Calculated properties

Si4GeSn3 in P2 was studied in PET-MAD-S 1.6 (machine-learned potential), where its energy of formation equals 0.14 eV/atom.
Fe2LiNaF6 in Amm2 (in the ferromagnetic phase) was studied in GGA-PBEsol, where its energy of formation equals -2.22 eV/atom.
Within PBE+D3(BJ), ReSSe in P-3m1 is found to have an energy of formation of -0.27 eV/atom.
Within GGA-PBEsol, AlTlPAs in P3m1 is found to have an energy of formation of -0.10 eV/atom.
Within GGA-PBEsol, GaAl5Ag6O12 in P-31m is found to have an energy of formation of -1.94 eV/atom.
ReCoCuPb in F-43m was studied in MACE-MPA-0 (machine-learned potential), where its energy of formation equals 0.78 eV/atom.
Within r²SCAN, gamma-TiCu in P4/nmm is found to have an energy of formation of -0.14 eV/atom. Experiment gives TiCu (P4/nmm) a formation enthalpy of -22.2 kJ/mol, or -0.115 eV/atom (powder, calorimetry).
Al5Y3N8 in Cmm2 was studied in GGA-PBE (remark: doubtful: it includes the strain energy of another functional's geometry), where its energy of formation equals -1.14 eV/atom.
NiSc5Sb3 in P63/mcm was studied in DFT-LDA (remark: doubtful: it includes the strain energy of another functional's geometry), where its energy of formation equals -0.85 eV/atom.
InAl2BP4 in R3m was studied in r²SCAN+D3(BJ)-ATM, where its energy of formation equals -0.31 eV/atom.
CaCH2S3Cl in C2/m was studied in r²SCAN (remark: doubtful: it includes the strain energy of another functional's geometry), where its energy of formation equals -0.74 eV/atom.
Ti3Nb2Cu5 in P3m1 was studied in GGA-PBEsol, where its energy of formation equals 0.15 eV/atom.
Sn2Y3Ca3 in Pmmm was studied in rSCAN (remark: doubtful: it includes the strain energy of another functional's geometry), where its energy of formation equals -0.41 eV/atom.
Within GGA-PBEsol, InAlP2 in P4/mmm is found to have an energy of formation of -0.12 eV/atom.
monoclinic indium germanate was studied in GGA-PBEsol, where its energy of formation equals -1.72 eV/atom.
MoSiC2 in P3m1 (ordered, space group P3m1, 38% unlike pairs) was studied in GGA-PBE, where its energy of formation equals 0.23 eV/atom.
SbTe3 in R3m was studied in PET-OMat-S (machine-learned potential), where its energy of formation equals 0.07 eV/atom.
Within WC, Cd2SSe in Cm (ordered, space group Cm, 44% unlike pairs) is found to have an energy of formation of -0.60 eV/atom.
Within GGA-PBE, Co3Ni2Si10 in C2/m is found to have an energy of formation of -0.46 eV/atom.
ZrAl2SrO6 in P-3m1 was studied in GGA-PBE, where its energy of formation equals -2.93 eV/atom.
Within PBE+D3(BJ), Ge2S3Se in P3m1 is found to have an energy of formation of -0.28 eV/atom.
Within PET-MAD-S 1.6 (machine-learned potential), Sn2Sr in P4332 is found to have an energy of formation of -0.43 eV/atom.
Within PET-OMat-S (machine-learned potential), CdSnTe2 in R-3m is found to have an energy of formation of -0.30 eV/atom.
SnVTe4 in P3m1 was studied in r²SCAN (remark: doubtful: it includes the strain energy of another functional's geometry), where its energy of formation equals -0.22 eV/atom.